{"formula": "Ni2Cu2N", "sg": "P4/mmm", "case": "+1.6% uniaxial strain along [110], other dimensions held", "xc": "r2SCAN+rVV10", "remark": "doubtful", "DOS near EF (about ±0.2 eV) [states/eV per atom]": 0.425, "degree of spin polarisation around EF [%]": -42.85}
{"formula": "A7 Sb", "case": "+1% uniaxial deformation along [11-20]", "xc": "MS2", "volume [Å3/atom]": 29, "experimental value": "unstrained Sb (R-3m): volume 30.20 Å³/atom (diffraction)"}
{"formula": "intermetallic Au2In6Sn", "sg": "No. 164", "case": "P3m1 site ordering, fraction of unlike pairs = 33%", "xc": "LAK", "remark": "doubtful", "DOS near EF (about ±0.4 eV) [states/eV per atom]": 0.304}
{"formula": "HfO2", "sg": "P-3m1", "xc": "PBE+D3(BJ)", "volume [Å3/atom]": 14, "experimental value": "HfO2 (P21/c): volume 11.53 Å³/atom (diffraction)"}
{"formula": "ScAlN2 (scandium aluminum nitride)", "sg": "No. 123", "case": "(110) plane strained biaxially by +1.6%, remaining dimensions unchanged", "xc": "GGA-PBEsol", "remark": "doubtful", "lowest q = 0 optical phonon frequency ν_opt (minus sign if imaginary) [1/cm]": 79.09}
{"formula": "GeSiO4", "sg": "I-4", "case": "-3% uniaxial strain along [100], other dimensions held", "xc": "GGA-PBE", "electron effective mass [m_e]": 0.55}
{"formula": "La2MnTi3O10 (lanthanum manganese titanium oxide)", "sg": "No. 119", "xc": "SevenNet-0 (machine-learned potential)", "remark": "without LO-TO splitting", "ω_max(Γ) [1/cm]": 758}
{"formula": "GeSn2SSe2", "sg": "No. 156", "xc": "PET-OMAD-S (machine-learned potential)", "incompressibility [GPa]": 43}
{"formula": "wurtzite ZnO", "case": "+2.4% axial strain along [0001] at fixed cross-section", "xc": "GW (G0W0@PBEsol)", "calculated smallest valence-to-conduction band gap at the same k-point [eV]": 1.747, "experimental value": "unstrained ZnO (P63mc): band gap 3.4 eV (0 K)"}
{"formula": "CsPbI3", "sg": "Amm2", "xc": "MACE-MPA-0 (machine-learned potential)", "energy difference ΔE with respect to the Pm-3m phase [meV per atom]": -18.70}
{"formula": "ErCoAgB2 (erbium cobalt silver boride)", "sg": "No. 119", "xc": "r²SCAN", "remark": "doubtful: it includes the strain energy of another functional's geometry", "formation energy [eV atom⁻¹]": 0.0}
{"formula": "A15 SnV3", "sg": "No. 223", "xc": "r²SCAN", "volume [Å3/atom]": 15, "experimental value": "volume 14.99 Å³/atom (diffraction)"}
{"formula": "Mn2ZrTiO6 (manganese zirconium titanium oxide)", "sg": "No. 146", "case": "+1% uniaxial deformation along [1-100]", "xc": "GGA-PBEsol", "magnetic moment per atom [μ_B/atom]": 0.0}
{"formula": "alpha-W2C", "sg": "P-3m1", "case": "-1.6% biaxial strain in the (0001) plane", "xc": "r²SCAN", "volume [Å3/atom]": 12}
{"formula": "Re3WS4Te4", "sg": "No. 156", "xc": "optB88-vdW", "DOS near EF (about ±0.4 eV) [states/eV per atom]": 0.591}
{"formula": "KTe2O6", "sg": "No. 227", "xc": "r²SCAN", "volume [Å3/atom]": 16, "experimental value": "KTe2O6 (C2/m): volume 14.34 Å³/atom (diffraction)"}
{"formula": "Pb2LaNbO6 (lead lanthanum niobium oxide)", "sg": "No. 25", "xc": "HSE06@PBE", "calculated smallest valence-to-conduction band gap at the same k-point [eV]": 3.133}
{"formula": "MgSn3O4 (magnesium tin oxide)", "sg": "No. 99", "case": "in the CdSn3O4 lattice", "xc": "PBE+D3(BJ)", "calculated band gap [eV]": 1.1}
{"formula": "SnSiC2", "sg": "No. 115", "xc": "HSE", "calculated smallest valence-to-conduction band gap at the same k-point [eV]": 2.768}
{"formula": "In2SeS", "sg": "No. 156", "xc": "DFT-LDA", "formation energy [eV atom⁻¹]": -0.5}
{"formula": "YLuAl2O6 (yttrium lutetium aluminum oxide)", "sg": "No. 164", "case": "external pressure of 5 GPa", "xc": "GGA-PBEsol", "calculated band gap [eV]": 3.8}
{"formula": "CsHgAs3O6", "sg": "R3", "xc": "GGA-PBEsol", "lowest q = 0 optical phonon frequency ν_opt (minus sign if imaginary) [1/cm]": 45.76, "average high-frequency dielectric constant": 4.550, "isotropically averaged refractive index n(λ → ∞)": 2.133}
{"formula": "SnAl2HfO6 (tin aluminum hafnium oxide)", "sg": "No. 146", "xc": "vdW-DF-cx", "mh* (harmonic average over directions) [m_e]": 1.284}
{"formula": "AlB2-type ScB2", "case": "-1.5% uniaxial deformation along [1-100]", "xc": "MACE-MPA-0 (machine-learned potential)", "lowest q = 0 optical phonon frequency ν_opt (minus sign if imaginary) [1/cm]": 371.8}
{"formula": "Ti2ZrSi2Ge", "sg": "No. 65", "xc": "DFT-LDA", "DOS near EF (about ±0.2 eV) [states/eV per atom]": 0.579}
{"formula": "LuTaO4 (lutetium tantalum oxide)", "sg": "No. 115", "xc": "GGA-PBEsol", "volume [Å3/atom]": 11, "experimental value": "LuTaO4 (P2/c): volume 11.92 Å³/atom (diffraction)"}
{"formula": "Ni6GeSi", "sg": "No. 123", "xc": "GGA-PBEsol", "volume [Å3/atom]": 11}
{"formula": "4H-GaSe", "case": "-0.5% uniaxial deformation along [11-20]", "xc": "r2SCAN+D3(BJ)", "a-axis lattice constant [Å]": 3.753, "lattice parameter c [Å]": 32.10, "D_calc [g cm⁻³]": 5.059, "mean NN distance [Å]": 2.442, "minimum first-shell distance around Se [Å]": 2.453, "maximum first-shell bond length around selenium [Å]": 2.457, "experimental value": "unstrained GaSe (4-layer polytype, P63mc): a = 3.755, c = 31.99 Å (crystal structure determination); unstrained GaSe (phase not stated): density 5.03 g/cm³ (298 K)"}
{"formula": "Na3YCl6 (sodium yttrium chloride)", "sg": "No. 225", "xc": "SCAN", "remark": "doubtful: it includes the strain energy of another functional's geometry", "formation energy [eV atom⁻¹]": -2.2}
{"formula": "Ba2ZrSnO6", "sg": "Fm-3m", "case": "at 6 GPa", "xc": "rigid-ion Morse (force field)", "volume [Å3/atom]": 14}
{"formula": "Ge5Sn7", "sg": "No. 25", "xc": "GGA-PBEsol", "DOS near EF (about ±0.4 eV) [states/eV per atom]": 0.110}
{"formula": "WS2 (tungsten sulfide)", "sg": "No. 194", "case": "-2.4% biaxial strain parallel to (0001)", "xc": "PBE+D3(BJ)", "remark": "without LO-TO splitting", "ω_max(Γ) [1/cm]": 450, "experimental value": "WS2 (P63/mmc): highest zone-centre phonon 438 cm⁻¹ (at 300 K, by infrared reflectance, on a pressed pellet)"}